Simulation summary

Q: What does hybrid DFT (HSE06) give for ZnIn2S2Se2 [P1] (P = 8 GPa)?
A: The computed electronic band gap is 2.26 eV.

Task: estimate the DFT-PBEsol result for Sc2Ru2Al [Immm].
Answer: V/N 17.2 A^3/atom

Task: estimate the hybrid DFT (HSE06) result for ZnCd2O3 [Cc].
Answer: V/N 14.7 A^3/atom

Q: What does WC give for lonsdaleite silicon (biaxially strained by +3% in the (10-10) plane)?
A: The V/N is 21.0 A^3/atom.
Measurements on unstrained Si (Fd-3m) find a volume of 20.02 Å³/atom (298 K, diffraction).

Q: What does PET-OMat-S (machine-learned potential) give for Sc2AuGa3 [P3m1]?
A: The compression modulus is 87 GPa.

Task: estimate the r²SCAN+rVV10 result for In2Ga2P3Sb [Cmm2].
Answer: V/N 24.7 A^3/atom

Task: estimate the hybrid DFT (HSE06) result for ordered Sn2.5Si1.5Pb [R3m].
Answer: formation enthalpy 0.29 eV atom⁻¹

Q: What does MACE-MPA-0 (machine-learned potential) give for Ni3PtAu4 [R-3m]?
A: The V/N is 15.3 A^3/atom.

Task: estimate the r²SCAN+D3(BJ)-ATM result for cesium cyanide (CsCN) [Pmmn].
Answer: static relative permittivity 4.8

Q: What does r²SCAN+SOC give for AlB2-type CrB2 [P6/mmm] (+2.25% biaxial strain in the (11-20) plane, other dimensions held)?
A: The density of states within about 0.2 eV of the Fermi energy is 0.366 states/eV per atom, the highest spin moment of any atom is 2.283 Bohr magnetons and the maximum magnitude of the site-projected orbital moment is 0.011 Bohr magnetons.
Experiment gives unstrained CrB2 (hexagonal C32 (AlB2-type), P6/mmm) an ordered moment of 0.5 μB (single crystal, for Cr, neutron scattering).

Task: estimate the hybrid DFT (HSE06) result for Ti2PdSb3 [P-4m2].
Answer: computed electronic band gap 0.00 eV

Task: estimate the DFT (r2SCAN) result for Zr4AgZn [P4/mmm] (on the lattice of Ti4AgZn).
Answer: density of states within about 0.2 eV of the Fermi energy 0.674 states/eV per atom, isotropically averaged Drude plasma energy 4.123 eV, ab-plane unscreened plasma frequency 4.188 eV, ħω_p,c 3.991 eV, directionally averaged resistivity–mean free path product 13.12 10⁻¹⁶ Ω m² and in-plane ρ_0 × λ (⊥ c) 12.29 10⁻¹⁶ Ω m²